DFT results

WC predicts that Ga3Al2As4Sb in Imm2 has a volume per atom of 24 A^3/atom.
PET-OMat-S (machine-learned potential) gives NiInSn in Ima2 a volume per atom of 19 A^3/atom.
PBEsol gives GdGa3O6 in R3 (-1.2% uniaxial strain along [0001]) a volume per atom of 11 A^3/atom.
r2SCAN+rVV10 predicts that Cu2SiS3 in Imm2 (under biaxial strain of -0.75% in the (010) plane) has a volume per atom of 17 A^3/atom.
r2SCAN predicts that cubic calcium difluoride has a volume per atom of 13 A^3/atom. Experimentally, it has a volume of 13.50 Å³/atom (100 K, diffraction).
r2SCAN predicts that SrCaF4 in P4/nmm ((2,2) superlattice) has a volume per atom of 15 A^3/atom.
MACE-MPA-0 (machine-learned potential) predicts that Mg3Zr2TiN6 in C2/m has a volume per atom of 11 A^3/atom.
optB86b-vdW predicts that Zr2Pb2CGe3 in Pmm2 (remark: doubtful: it relaxed to a cell whose proportions differ from the given one's by over 8%) has a volume per atom of 26 A^3/atom.
PBEsol gives 6H-SiC in P63mc (-1% biaxial strain in the (10-10) plane) a volume per atom of 10 A^3/atom. Experimentally, unstrained SiC (6-layer polytype, P63mc) has a volume of 10.36 Å³/atom (diffraction).
PBEsol+D3(BJ) predicts that montroydite (HgO) in Pnma (+1% biaxial strain in the (001) plane) (remark: doubtful: it relaxed to a cell whose proportions differ from the given one's by over 8%) has a volume per atom of 14 A^3/atom. Experimentally, unstrained HgO (Pnma) has a volume of 16.07 Å³/atom (diffraction).
PET-OMat-S (machine-learned potential) predicts that Li2MgZnBi2 in P-4m2 has a volume per atom of 25 A^3/atom.
OFR2 gives La2AlSi2 in Immm a volume per atom of 23 A^3/atom.
HSE06 predicts that NaCa2PO in P4/mmm has a volume per atom of 19 A^3/atom.
SevenNet-0 (machine-learned potential) gives ZrNH in F-43m a volume per atom of 11 A^3/atom.
r2SCAN predicts that CdSn4Te5 in I4 has a volume per atom of 31 A^3/atom.
LDA gives chalcopyrite CdSnSb2 a volume per atom of 33 A^3/atom.